DFT results

## orthorhombic Sr₂SnO₄ (strontium orthostannate) (Cmce)
SevenNet-l3i5 (machine-learned potential) results
E_form: -2.39 eV per atom

## tetragonal F2 Mn1 S2 Sr2 (P4̄m2), Cr-for-Mn substitution (Cr_Mn), site fraction 1/4
r2SCAN+rVV10 results
ΔE_sub: 1.26 eV

## orthorhombic Mg1 N3 Zr2 (Pnma)
PET-MAD-S 1.6 (machine-learned potential) results
E_form: -1.78 eV per atom

## orthorhombic gersdorffite (nickel arsenic sulfide), (100)-oriented surface, 11.2 Å thin film
hybrid DFT (HSE06) results
density of electronic states g(E) within roughly 0.2 eV on either side of the Fermi level: 0.235 states/eV per atom

## rhombohedral Se1 Te7 V3 W1 (R3m)
rVV10 results
density of electronic states g(E) within roughly 0.4 eV on either side of the Fermi level: 0.473 states/eV per atom
near-E_F spin polarization: -10.71 %
maximum atom-resolved spin moment: 1.021 Bohr magnetons

## orthorhombic Hf1 Si1 W1 (Pnma)
DFT (r2SCAN) results
lattice parameter a: 6.902 Å
unit-cell edge length b: 3.504 Å
cell length c: 8.155 Å

## TaIr2, (010) film, about 12 Å thick, with Rh for the outermost Ir
DFT-PBEsol results
density of electronic states g(E) within roughly 0.2 eV on either side of the Fermi level: 0.564 states/eV per atom

## avogadrite (potassium tetrafluoroborate), (100)-oriented surface, 8.6 Å thin film
HISS results
theoretical smallest valence-to-conduction band gap at the same k-point: 10.44 eV

## tetragonal Fe4 Rh1 Ti5(110) surface (P4/mmm), 8.3 Å thin film
DFT-PBEsol results
density of electronic states g(E) within roughly 0.2 eV on either side of the Fermi level: 0.795 states/eV per atom
maximum atom-resolved spin moment: 0.252 Bohr magnetons

## orthorhombic Au1 Ca2 Pt1 (Amm2), Na-for-Ca substitution (Na_Ca) (next to 4 Au and 3 Pt), site fraction 1/12
DFT (r2SCAN) results
density of electronic states g(E) within roughly 0.4 eV on either side of the Fermi level: 0.334 states/eV per atom

## monoclinic La1 Pt8 Sr3 (Cm), neutral vacant Sr site (Va_Sr) (next to 3 La, 12 Pt and 1 Sr), periodic cell with 36 atoms
DFT (r2SCAN) results
mean outward displacement of first-shell atoms from the defect site: -0.074 Å
max. displacement of host atoms: 0.493 Å

## monoclinic ordered In₀.₈₇₅Ga₀.₁₂₅P₀.₈₇₅Sb₀.₁₂₅ (Cm), neutral Sb-on-P antisite defect (Sb_P) (site 5 of 7), vs. pure elements, 32 atoms/cell
SG4 results
remark: doubtful: it includes the strain energy of another functional's geometry
energy of formation: 0.65 eV

## monoclinic Al1 In1 Mg1 O4 (Cm), neutral vacant Al site (Va_Al) (4-fold site), periodic cell with 28 atoms
DFT (r2SCAN) results
cell spin magnetic moment: 3 Bohr magnetons
maximum atom-resolved spin moment: 0.674 Bohr magnetons

## cubic TiAs (titanium arsenide) (P2₁3)
DFT (LDA) results
theoretical VBM–CBM gap: 0.00 eV
expt.: TiAs (P63/mmc): band gap 0 eV (metallic, no gap)

## monoclinic Al2 Pd2 Zn3(001) surface (C2/m), 12.6 Å thin film
vdW-DF-cx results
surface energy γ: 1.96 J/m²

## Gd2S3-type Sc2O3 (Pnma), (100) surface, 8.4 Å film
HISS results
theoretical smallest valence-to-conduction band gap at the same k-point: 5.240 eV
expt.: bulk Sc2O3 (Ia-3): band gap 6.0 eV (approximate)

## trigonal Al3 Cu3 Ir2 (P3m1), neutral vacant Cu site (Va_Cu) (next to 4 Al, 3 Cu and 4 Ir), periodic cell with 32 atoms
DFT-PBEsol results
density of electronic states g(E) within roughly 0.4 eV on either side of the Fermi level: 0.385 states/eV per atom

## tetragonal CdS (cadmium sulfide) (P4₂/mnm), (101)-oriented surface, 10.7 Å thin film
DFT-PBEsol results
CBM depth below vacuum: 4.35 eV
expt.: CdS (P63mc): electron affinity 4.5 eV (n-type)

## tetragonal Ca1 Ga3 Zn1(100) surface (I4mm), 8.3 Å thin film
HSEsol results
theoretical VBM–CBM gap: 0.00 eV

## monoclinic ordered Zn₀.₅Hg₀.₅Se₀.₅Te₀.₅ (C2)
DFT (r2SCAN) results
ρ: 6.824 g/cc
nearest-neighbor distance averaged over all atoms: 2.568 Å
lattice parameter a: 25.01 Å
unit-cell edge length b: 6.149 Å
cell length c: 6.167 Å
angle between the a and c axes of the conventional cell: 104.1 °

## monoclinic Ga1 In1 O1 Y4 (Pm)
DFT (r2SCAN) results
ρ: 5.181 g/cc
nearest-neighbor distance averaged over all atoms: 2.445 Å
lattice parameter a: 6.355 Å
unit-cell edge length b: 6.809 Å
cell length c: 8.766 Å
angle between the a and c axes of the conventional cell: 110.0 °

## tetragonal Pb3 S1 Se4 Sn2 (I4/mmm), neutral Pb-on-Sn antisite defect (Pb_Sn), vs. pure elements, 30 atoms/cell
SG4 results
energy of formation: -0.11 eV

## CrB-type tungsten monoboride
hybrid DFT (HSE06) results
remark: doubtful: it includes the strain energy of another functional's geometry
E_form: -0.37 eV per atom
expt.: WB (I41/amd): formation enthalpy -17 kcal/mol (298 K)

## tetragonal Ni9 Sb2 Si1 (P4/mmm), neutral Sb-on-Si antisite defect (Sb_Si), periodic cell with 48 atoms
r2SCAN-L results
density of electronic states g(E) within roughly 0.4 eV on either side of the Fermi level: 0.707 states/eV per atom